DFT results

As measured, Te (P3121) has a = 4.46 Å (trigonal). Calculations on trigonal Te [P3₁21] with optB86b-vdW yield a lattice constant a of 4.384 Å and a lattice constant c of 6.001 Å.
With r2SCANh, we obtain for BiMnO3 [C2/c] a formation energy of -1.65 eV per atom.
Measurements on PbBiO2Cl (Cmcm) find a volume of 19.49 Å³/atom (diffraction). Calculations on PbBiO2Cl [Cmcm] with DFT-HSE06 yield a volume of 19.8 Å³ per atom.
With rev-vdW-DF2, we obtain for orthorhombic BeSiN2 [Pna21] an elastic constant C33 of 516 GPa, an elastic constant C44 of 156 GPa and an elastic constant C66 of 183 GPa.
Measurements on TaC (Fm-3m) find a volume of 11.04 Å³/atom (diffraction). Calculations on rock-salt TaC [Fm3̄m] with HSE06+D3 yield a volume of 10.7 Å³ per atom.
When YAsO4 (I41/amd) is measured, the volume is 12.40 Å³/atom (diffraction). Calculations on zircon-type YAsO₄ with MS2 yield a volume of 13.1 Å³ per atom.
When LiCl (Fm-3m) is measured, the zone-centre TO phonon is 191 cm⁻¹ (table mostly at 300 K). Calculations on rock-salt LiCl [Fm3̄m] with MS2 yield a TO phonon at Γ of 201 cm⁻¹.
Experimentally, AlAs (F-43m) has a longitudinal speed of sound of 5.7 km/s (approximate, derived from GaAs/AlAs superlattice line frequencies with elastic model, along growth axis, Raman folded acoustic phonons) and a Debye temperature of 417 K (cubic, 300 K). With DFT (LDA), we obtain for AlAs a longitudinal speed of sound of 5.86 km/s, a transverse speed of sound of 3.30 km/s and a Debye temperature of 385 K.
With DFT-PBEsol, we obtain for triclinic Cs₂In₂Te₆O₁₆ [P1̄] a formation energy of -1.32 eV per atom.
When TbO2 (Fm-3m) is measured, the volume is 11.85 Å³/atom (diffraction). Calculations on fluorite TbO2 [Fm-3m] (4f electrons in the valence) with r2SCAN+rVV10 yield a volume of 12.1 Å³ per atom.
Measurements on CrB2 (P6/mmm) find a shear modulus of 175 GPa (single crystal, 300 K, rectangular parallelepiped resonance), a Young's modulus of 540 GPa, a Poisson's ratio of 0.206 (single crystal, 300 K, rectangular parallelepiped resonance), a C11 of 583.7 GPa (single crystal, 300 K, rectangular parallelepiped resonance), a C12 of 117.3 GPa (single crystal, 300 K, rectangular parallelepiped resonance) and a C13 of 119.7 GPa (single crystal, 300 K, rectangular parallelepiped resonance). With r2SCAN0, we obtain for AlB2-type CrB₂ an isotropic shear modulus of 217 GPa, an isotropic Young's modulus of 495 GPa, an isotropic Poisson's ratio of 0.142, an elastic constant C11 of 647 GPa, an elastic constant C12 of 87.7 GPa and an elastic constant C13 of 63.5 GPa.
Measurements on ZnF2 (P42/mnm) find a shear modulus of 39.4 GPa, a Poisson's ratio of 0.334 (rutile, 296 K, Hill average from single-crystal elastic constants, ultrasonic pulse), a C11 of 125.5 GPa, a C12 of 91.8 GPa and a C13 of 83 GPa. Calculations on rutile ZnF2 [P42/mnm] with DFT-r2SCAN yield an isotropic shear modulus of 37.5 GPa, an isotropic Young's modulus of 102 GPa, an isotropic Poisson's ratio of 0.355, an elastic constant C11 of 133 GPa, an elastic constant C12 of 104 GPa and an elastic constant C13 of 97.6 GPa.